DFT results

| formula | space group | method | average volume per atom [Å^3/atom] | experiment |
|---|---|---|---|---|
| Li2TlSb | No. 225 | DFT-r2SCAN | 21.9 | - |
| LaNiCu11 | No. 12 | DFT-r2SCAN | 13.2 | - |
| Ca2FeNb2O8 | No. 15 | r2SCAN+U | 12.4 | - |
| CsPaSe2Cl | P21/m | r2SCAN+rVV10 | 36.0 | - |
| Sn4BiSbTe2 | No. 10 | r2SCAN+rVV10 | 30.3 | - |
| KNaSc2Cl8 | P2/m | r2SCAN+rVV10 | 26.1 | - |
| K4Ce3AcSe8 | No. 166 | r2SCAN+rVV10 | 31.8 | - |
| ThU3S4 | Cmmm | DFT-r2SCAN | 22.4 | - |
| Ca2YScS4 | No. 10 | DFT-r2SCAN | 21.0 | - |
| FeAu2 | No. 139 | DFT-r2SCAN | 16.0 | - |
| CoIr2 | No. 139 | DFT-r2SCAN | 13.2 | - |
| Er2FeSi2 | No. 12 | DFT-r2SCAN | 18.7 | volume 18.53 Å³/atom (diffraction) |
| NbPd5As | No. 123 | DFT-r2SCAN | 16.0 | - |
| Yb2RhRuO6 | No. 12 | DFT-r2SCAN | 11.5 | - |
| Cs2Ag2MnCl6 | C2/m | r2SCAN+U+rVV10 | 28.4 | - |
| C14H12BrNO | No. 4 | r2SCAN+rVV10 | 9.7 | - |
| Sr4AuIn | C2/c | DFT-r2SCAN | 40.0 | - |
| Tl5PaS6 | No. 12 | r2SCAN+rVV10 | 26.6 | - |
| Ta2MnPd9 | No. 123 | DFT-r2SCAN | 15.1 | - |
| La2Au2Zn3 | No. 12 | DFT-r2SCAN | 21.9 | - |
| Nb6MoRu | No. 139 | DFT-r2SCAN | 17.1 | - |
| ZrPdSb2 | P4/nmm | DFT-r2SCAN | 21.2 | - |
| BaMgPtGa2 | No. 44 | DFT-r2SCAN | 22.7 | - |
| C10H12Ag2N2O6S8 | No. 14 | r2SCAN+rVV10 | 12.4 | volume 13.14 Å³/atom (293 K, diffraction) |